First-principles data

PBE+SOC run on C2GeSn, free-standing 2D crystal finished: calculated E_g = 1.69 eV
LDA run on VPBr (P3m1), sheet, 3 layers finished: total magnetic moment per atom = 0.34 μ_B/atom
AM05 run on rock-salt HfN (Fm-3m), (001) surface, 6.8 Å film (remark: doubtful: it includes the strain energy of another functional's geometry) finished: E_surf = 1.72 J/m2
HSE06@PBE run on tetragonal Ag2AlGaSe4 (I-4, No. 82), neutral vacant selenium site, 40-atom cell finished: calculated largest gap near E_F = 1.998 eV, calculated energy gap between occupied and unoccupied states = 1.998 eV
PBEsol run on cubic Ru3Sb (111) surface (Pm-3m, No. 221), 4.5 Å film finished: WF = 4.47 eV
PBE run on trigonal PtSTe (11-20) surface (P3m1, No. 156), 7.7 Å film finished: average nearest-neighbor distance ⟨d_NN⟩ = 2.445 angstrom, extent of the slab's atomic coordinates along the surface normal = 6.230 angstrom, separation of the closest pair of atoms = 2.295 angstrom
PBE run on monoclinic GeNiPt3Si3 (Pm, No. 6) finished: N(E) within ~0.4 eV of E_F = 0.286 states/eV per atom, enthalpy of mixing ΔH_mix from the Pm end members Ni4GeSi3 and Pt4GeSi3 = -0.933 meV per atom
PET-MAD-S 1.6 (machine-learned potential) run on TiMoSeTe3 (P3m1), P substituting for Se, 1 in 4 (remark: doubtful: it includes the strain energy of another functional's geometry) finished: energy of substitution = 0.88 eV
rVV10 run on monoclinic NbSbSe4 (P2/m, No. 10), free-standing 2D crystal, 1 layer finished: N(E) within ~0.2 eV of E_F = 0.206 states/eV per atom
r2SCAN run on monoclinic Ge5N8Sn (Pm, No. 6), neutral copper at an interstitial site, 28-atom cell finished: max. displacement of host atoms = 0.647 angstrom
PBEsol run on hexagonal C2SiTa4Zn (P-6m2, No. 187), neutral nitrogen at an interstitial site, 32-atom cell finished: N(E) within ~0.4 eV of E_F = 0.382 states/eV per atom
r2SCAN run on SC16 gallium arsenide (001) surface, 7.1 Å film finished: electron affinity (EA) = 3.92 eV [observed: GaAs (F-43m): electron affinity = 4.07 eV (p-type)]
rev-vdW-DF2 run on orthorhombic Mo2NbSe8W (Pmm2, No. 25) finished: N(E) within ~0.4 eV of E_F = 0.313 states/eV per atom
PBE run on delta-Al3Ni2 (10-10) surface (P-3m1, No. 164), 3.5 Å film finished: calculated E_g = 0.00 eV
PBE run on antifluorite potassium selenide (111) surface, 4.3 Å film (remark: doubtful: it includes the strain energy of another functional's geometry) finished: E_surf = 0.13 J/m2
r2SCAN run on monoclinic Al3As2GaPSb (Pm, No. 6) finished: formation energy from the elements = -0.48 eV atom⁻¹
PBE run on monoclinic hafnium silicate (P21/c, No. 14) finished: atomic volume = 10.3 Å3/atom [observed: HfSiO4 (I41/amd): volume = 10.73 Å³/atom (diffraction)]
LDA run on hexagonal Fe3Mn (11-20) surface (P-6m2, No. 187), 3.7 Å film (remark: doubtful) finished: N(E) within ~0.2 eV of E_F = 1.644 states/eV per atom
PET-OMAD-S (machine-learned potential) run on W3GeSi5 (Cm) finished: formation energy from the elements = -0.36 eV atom⁻¹
HSE06 run on monoclinic SeTe5 (100) surface (C2, No. 5), 11.8 Å film finished: ionization potential = 5.43 eV
HSE06@PBE run on rhombohedral CdSSeZn (R3m, No. 160) finished: calculated largest gap near E_F = 2.130 eV, calculated energy gap between occupied and unoccupied states = 2.130 eV [observed: Cd0.5Zn0.5S0.5Se0.5 (wurtzite, P63mc): band gap = 2.43 eV (film, 300 K, optical transmission)]
PBE+D3(BJ) run on trigonal Hg6SeTe5 (P3m1, No. 156), neutral vacant mercury site (site 2 of 6), 36-atom cell, from the pure elements (remark: doubtful: it includes the strain energy of another functional's geometry) finished: defect formation enthalpy ΔH_f = 1.96 eV
HSEsol run on B3 beryllium selenide finished: calculated largest gap near E_F = 3.459 eV, calculated energy gap between occupied and unoccupied states = 3.459 eV [observed: band gap = 4.0 eV]
EAM (force field) run on cubic TaTi (110) surface (Pm-3m, No. 221), 11.6 Å film finished: E_surf = 1.69 J/m2